DFT results

| Formula | Space group | System | Method | Heat of formation [eV atom⁻¹] | measured |
|---|---|---|---|---|---|
| RhZrAs | No. 62 | - | DFT-r2SCAN | -1.17 | - |
| KTl2GaF6 | Fm-3m | - | DFT-HSE06 | -2.47 | - |
| ScLiK$_2$P$_2$ | No. 49 | - | HSEsol | -0.89 | - |
| LiThFeH5 | P-4m2 | - | DFT-r2SCAN | -0.41 | - |
| LaCa$_2$PTe$_2$ | No. 164 | - | r²SCAN+rVV10 | -1.84 | - |
| SnPtY | No. 187 | - | DFT-r2SCAN | -1.09 | - |
| FeAsO$_4$ | No. 7 | - | r²SCAN+U | -1.50 | FeAsO4 (P21/c): formation enthalpy = -899 kJ/mol (298.15 K, calorimetry) |
| ThCs$_2$F$_6$ | No. 147 | - | DFT-r2SCAN | -3.79 | - |
| CoIn2 | Fddd | - | DFT-r2SCAN | 0.04 | - |
| Ti$_4$O$_5$ | No. 87 | - | DFT-PBE | -2.70 | - |
| Si$_5$As$_3$H | No. 11 | - | r²SCAN+rVV10 | -0.02 | - |
| InAuY | No. 189 | spin-paired calculation | DFT-r2SCAN | -0.87 | - |